First-principles data

PBE0 gives InI (F-43m) a computed direct gap E_g,dir of 3.526 eV.
PBE+D3(BJ) predicts that trigonal GaIn2P2As (P3m1) has a computed direct gap E_g,dir of 0.321 eV.
LDA predicts that MgKF3 fluoroperovskite has a computed direct gap E_g,dir of 7.750 eV.
PBEsol+D3 gives LiSbS2 (R-3m) (+2% uniaxial strain along [11-20]) a computed direct gap E_g,dir of 0.778 eV.
GGA-PBEsol predicts that orthorhombic BiSbO4 (Cmmm) has a computed direct gap E_g,dir of 1.881 eV.
GW (G0W0@PBE) predicts that trigonal Sc3C2Br (P-3m1) (lattice fixed to that of Sc3C2Cl) has a computed direct gap E_g,dir of 0.921 eV.
PBEsol0 predicts that rhombohedral PbSnPBi (R3m) has a computed direct gap E_g,dir of 1.011 eV.
PBE0 gives cubic K2SeBr6 (Fm-3m) (uniaxial strain ∥ [110]: -1%) a computed direct gap E_g,dir of 3.414 eV.
As measured, unstrained SiO2 (P42/mnm) has an optical gap of 8.75 eV (single crystal, 290 K, optical absorption threshold). HSE06@PBE predicts that beta-quartz SiO2 ((0001) biaxial strain, ε = -1.2%) has a computed direct gap E_g,dir of 7.606 eV.
HSE06@PBE predicts that monoclinic ordered In0.5Al0.125Ga0.375P0.75As0.25 (Pm) ((001) biaxial strain, ε = -1.6%) has a computed direct gap E_g,dir of 0.864 eV.
PBEsol+U predicts that orthorhombic BiTlO3 (Pbcm) (lattice fixed to that of TlVO3) has a computed direct gap E_g,dir of 0.701 eV.
LDA predicts that trigonal GeBiSb3S7 (P3m1) (P = 0.5 GPa) has a computed direct gap E_g,dir of 0.300 eV.
In the lab, unstrained GaInO3 (β-Ga2O3 type, C2/m) shows a band gap of 3.3 eV (approximate). HSE06@PBE gives rhombohedral GaInO3 (R32) ((10-10) biaxial strain, ε = -2.25%) a computed direct gap E_g,dir of 3.183 eV.
When GaP0.5As0.5 (alloy, F-43m) is measured, the smallest direct gap is 2.04 eV (polycrystal, 1e+17 carriers per cm³, 300 K, electroreflectance). GW (G0W0@PBE) predicts that orthorhombic ordered GaP0.5As0.5 (Pmn21) ((001) plane strained biaxially by +2%, remaining dimensions unchanged) has a computed direct gap E_g,dir of 1.490 eV.
Experimentally, unstrained Sb2SeTe2 (alloy, R-3m) has a band gap of 0.42 eV (98 K, FTIR). HSE06@PBE predicts that rhombohedral Sb2SeTe2 (R3m) ((0001) biaxial strain, ε = +1.6%) (remark: doubtful: the gap is so narrow that the bands may be crossed or inverted) has a computed direct gap E_g,dir of 0.107 eV.
HSE06@PBE predicts that a nanosheet of ZrHf2S3Se3 (uniaxial ε = +0.5% along the shortest lattice translation) has a computed direct gap E_g,dir of 1.739 eV.